Q: What does r²SCAN give for the (112̄0) surface of Mo₆SmS₈ (#148)?
A: The work function is 5.2 eV.

Q: What does r²SCAN give for the (010) surface of Y3CBi (Cmcm)?
A: The work function is 4.3 eV.

Task: estimate the r²SCAN result for the (110) surface of Nb (niobium metal).
Answer: work function 4.6 eV
As measured, the (110) surface of Nb (Im-3m) has a work function of 4.63 eV ((110) face).

Q: What does r²SCAN give for the (110) surface of HfTa4Re5 (P4/mmm)?
A: The work function is 4.7 eV.

Task: estimate the r2SCAN+rVV10 result for the (010) surface of PdSc₂S (#63).
Answer: work function 3.1 eV

Q: What does GGA-PBEsol give for the (010) surface of MgCrB4 (Pbam)?
A: The work function is 4.8 eV.

Q: What does r²SCAN give for the (112) surface of Al₈CoSc₂ (#123) (nonmagnetic calculation)?
A: The work function is 4.2 eV.

Q: What does r²SCAN give for the (011̄8) surface of Sc₃S₂ (#166)?
A: The work function is 3.0 eV.

Q: What does r²SCAN give for the (100) surface of Nb₅Ti (#65)?
A: The work function is 4.6 eV.

Q: What does r²SCAN give for the (021) surface of GaCu₅Pd₂ (#55)?
A: The work function is 4.6 eV.

Q: What does r²SCAN give for the (310) surface of SrPd8Cu4 (I4/mmm)?
A: The work function is 4.5 eV.

Q: What does r²SCAN give for the (100) surface of W5Si3 (I4/mcm)?
A: The work function is 4.3 eV.

Q: What does r²SCAN give for the (170) surface of VTiB₃ (#63)?
A: The work function is 4.6 eV.

Task: estimate the r²SCAN result for the (102) surface of TaDyN₂ (#62).
Answer: work function 2.5 eV

Task: estimate the r²SCAN result for the (110) surface of In₅Zr₄ (#139).
Answer: work function 4.1 eV

Task: estimate the r²SCAN result for the (10-12) surface of Ti4Al3 (P6/mmm).
Answer: work function 4.0 eV

Q: What does r²SCAN give for the (111) surface of Fe₂Bi₅O₁₂ (#12)?
A: The work function is 4.9 eV.

Task: estimate the r²SCAN result for the (101̄0) surface of Nb₃Ba₂KO₉ (#164).
Answer: work function 2.6 eV

Q: What does r²SCAN give for the (112̄3) surface of Hf₆C (#148)?
A: The work function is 3.9 eV.

Task: estimate the r²SCAN result for the (101̄4) surface of TiHfC₂ (#166).
Answer: work function 4.3 eV

Q: What does r²SCAN give for the (211) surface of CoTcZr₂ (#225)?
A: The work function is 3.5 eV.

Task: estimate the r²SCAN result for the (110) surface of MoGeSi (#107).
Answer: work function 4.1 eV

Task: estimate the r²SCAN result for the (110) surface of CaAg2Ge2 (I4/mmm).
Answer: work function 4.1 eV

Task: estimate the r²SCAN result for the (101) surface of orthorhombic triiron boride (#62).
Answer: work function 4.3 eV

Task: estimate the r²SCAN result for the (105) surface of Al₄InTi₅ (#123).
Answer: work function 4.3 eV

Q: What does r²SCAN give for the (112) surface of PtRhMn₆ (#123)?
A: The work function is 4.6 eV.

Q: What does r2SCAN+rVV10 give for the (041) surface of ZnHf₂N (#63)?
A: The work function is 4.1 eV.

Task: estimate the r²SCAN result for the (012) surface of CuNiZr₂ (#11) (nonmagnetic calculation).
Answer: work function 3.8 eV

Q: What does r2SCAN+rVV10 give for the (100) surface of Ni₂SmSb₂ (#129) (nonmagnetic calculation)?
A: The work function is 4.2 eV.

Q: What does r²SCAN give for the (112) surface of Y₂B₄C (#71)?
A: The work function is 3.0 eV.

Q: What does r²SCAN give for the (010) surface of Ga₈Sr₃ (#71)?
A: The work function is 3.6 eV.

Task: estimate the r²SCAN result for the (001) surface of SrIrIn4 (Pmma).
Answer: work function 3.1 eV